First-principles data

2H-CSi by G0W0 from r2SCAN → calculated QP gap at the G0W0 level 3.51 eV [lab value: band gap = 3.2 eV (2H)]
BaSr3Zr4O12 (I4mm) by G0W0 from r2SCAN → calculated QP gap at the G0W0 level 5.36 eV
GaP by G0W0 from r2SCAN → calculated QP gap at the G0W0 level 2.40 eV [lab value: band gap = 2.26 eV (cubic, 300 K)]
Cl₂CsHgNO₃ (P6₃/mmc, No. 194) by G0W0 from r2SCAN → calculated QP gap at the G0W0 level 6.17 eV [lab value: band gap = 3.1 eV]
Ba2Zn(PO4)2 (C2/m) by G0W0 from r2SCAN → calculated QP gap at the G0W0 level 6.67 eV
scheelite-type BaMoO4 (I41/a) by G0W0 from r2SCAN → calculated QP gap at the G0W0 level 6.58 eV [lab value: optical gap = 4.47 eV (scheelite, powder, ball-milled 30 min at 850 rpm, crystallite size 27 nm, UV-Vis absorption)]
BiNbO₄ (I4₁/a, No. 88) by G0W0 from r2SCAN → calculated QP gap at the G0W0 level 4.27 eV [lab value: BiNbO4 (phase not stated): band gap = 2.6 eV]
AgGaS₃Zn (Cm, No. 8), atoms: as cut by G0W0 from r2SCAN → calculated QP gap at the G0W0 level 2.15 eV
BaO₆Ta₂ (P3̄1m, No. 162) by G0W0 from r2SCAN → calculated QP gap at the G0W0 level 6.65 eV [lab value: BaO6Ta2 (orthorhombic): band gap = 4.1 eV]
Pb2O(CO3) (P212121) by G0W0 from r2SCAN → calculated QP gap at the G0W0 level 5.11 eV
BeHg₃Se₄ (I4̄2m, No. 121) by G0W0 from r2SCAN → calculated QP gap at the G0W0 level 0.74 eV
AlAsGa₂Te₃ (Cm, No. 8) by G0W0 from r2SCAN → calculated QP gap at the G0W0 level 1.13 eV
CaO₆Ta₂ (Pm3̄, No. 200) by G0W0 from r2SCAN → calculated QP gap at the G0W0 level 4.34 eV [lab value: CaO6Ta2 (phase not stated): band gap = 4.0 eV]
NaLa(CO3)2 (Pmc21) by G0W0 from r2SCAN → calculated QP gap at the G0W0 level 8.86 eV
HgMgS₂ (I4̄2d, No. 122) by G0W0 from r2SCAN → calculated QP gap at the G0W0 level 2.72 eV
BiCdO3 (R3) by G0W0 from r2SCAN → calculated QP gap at the G0W0 level 1.91 eV
AlGa₃O₆ (R3̄, No. 148) by G0W0 from r2SCAN → calculated QP gap at the G0W0 level 6.17 eV [lab value: Al0.5Ga1.5O3 (alloy, monoclinic beta, C2/m): band gap = 5.15 eV (film, XPS energy loss onset)]
Bi4As2S3 (P-3m1) by G0W0 from r2SCAN → calculated QP gap at the G0W0 level 0.88 eV
Ho4O4S3 (Amm2) by G0W0 from r2SCAN (remark: 4f levels left out) → calculated QP gap at the G0W0 level 3.64 eV
LiSi2N3 (Cmc21), atoms: as cut by G0W0 from r2SCAN → calculated QP gap at the G0W0 level 7.43 eV [lab value: optical gap = 6.4 eV (the energy of exciton creation, at an unstated temperature, by diffuse reflectance)]
rhombohedral GeTe by G0W0 from r2SCAN → calculated QP gap at the G0W0 level 0.75 eV [lab value: band gap = 0.6 eV (distorted rock salt)]
Ba2Bi2O5 (P21/c), atoms: as cut, against: GaAs by G0W0 from r2SCAN → calculated QP gap at the G0W0 level 3.21 eV
O₇Sn₂Ta₂ (Cmc2₁, No. 36) by G0W0 from r2SCAN → calculated QP gap at the G0W0 level 3.34 eV
SrY2O4 (Pnma) by G0W0 from r2SCAN → calculated QP gap at the G0W0 level 6.05 eV [lab value: band gap = 6.1 eV (vacuum-ultraviolet reflectance)]